Calculated properties

compound, space group, system, theory, result, measured
LiBGeO4, I-4, -2.4% biaxial strain in the (001) plane, DFT-PBEsol, unit cell dimension a 4.402 Å; lattice constant c 7.072 Å; crystallographic density Dx 3.742 g/cm3; average nearest-neighbour interatomic distance 1.582 Å; shortest center-to-vertex distance in the O coordination polyhedron 1.473 Å; longest O–neighbour distance in the first coordination sphere 1.473 Å, unstrained LiBGeO4 (I-4): a = 4.508 Å (powder XRD)
NaLiFe2F6, "Amm2, orthorhombic", -, DFT-PBEsol, unit cell dimension a 7.400 Å; lattice parameter b 2.833 Å; lattice constant c 10.18 Å; crystallographic density Dx 3.979 g/cm3; average nearest-neighbour interatomic distance 2.072 Å; shortest center-to-vertex distance in the F coordination polyhedron 2.024 Å, -
orthorhombic ZnSb, "Pbca, orthorhombic", -, DFT-PBEsol, unit cell dimension a 6.151 Å; lattice parameter b 7.683 Å; lattice constant c 8.058 Å; crystallographic density Dx 6.528 g/cm3; average nearest-neighbour interatomic distance 2.638 Å; shortest center-to-vertex distance in the Sb coordination polyhedron 2.638 Å, "a = 6.162 Å (orthorhombic ZnSb, single crystal, 9 K, single-crystal XRD, on the paper's own axes), density = 6.383 g/cm³"
AsRuO3, R3m, +1.6% biaxial strain in the (0001) plane, DFT (LDA), unit cell dimension a 5.620 Å; lattice constant c 6.881 Å; crystallographic density Dx 5.928 g/cm3; average nearest-neighbour interatomic distance 1.893 Å; shortest center-to-vertex distance in the Ru coordination polyhedron 1.990 Å; longest Ru–neighbour distance in the first coordination sphere 2.038 Å, -
Rb3Fe2CoF9, "P4/mmm, tetragonal", -, PBE+U, unit cell dimension a 4.242 Å; lattice constant c 12.56 Å, -
β-SiBr4, -, -, r²SCAN+D3(BJ), unit cell dimension a 10.06 Å; lattice parameter b 6.682 Å; lattice constant c 10.16 Å; crystallographic density Dx 3.458 g/cm3; average nearest-neighbour interatomic distance 2.194 Å; conventional unit-cell parameter β 102.2 deg, "a = 10.132, b = 6.7, c = 10.239 Å (147 K, synchrotron X-ray powder diffraction, on the paper's own axes); SiBr4 (cubic, Pa-3): density = 3.292 g/cm³ (194 K)"
MgZnSn2O6, "R3, rhombohedral", "(0001) biaxial strain, ε = +2.4%", DFT-PBEsol, unit cell dimension a 5.418 Å; lattice constant c 13.83 Å; crystallographic density Dx 5.993 g/cm3; average nearest-neighbour interatomic distance 2.061 Å; shortest center-to-vertex distance in the Zn coordination polyhedron 2.056 Å; longest Zn–neighbour distance in the first coordination sphere 2.056 Å, -
ScTiC2, "R-3m, rhombohedral", uniaxial strain ∥ [0001]: -1%, DFT-PBEsol, unit cell dimension a 3.146 Å; lattice constant c 15.41 Å; crystallographic density Dx 4.407 g/cm3; average nearest-neighbour interatomic distance 2.196 Å; shortest center-to-vertex distance in the Ti coordination polyhedron 2.167 Å; longest Ti–neighbour distance in the first coordination sphere 2.167 Å, -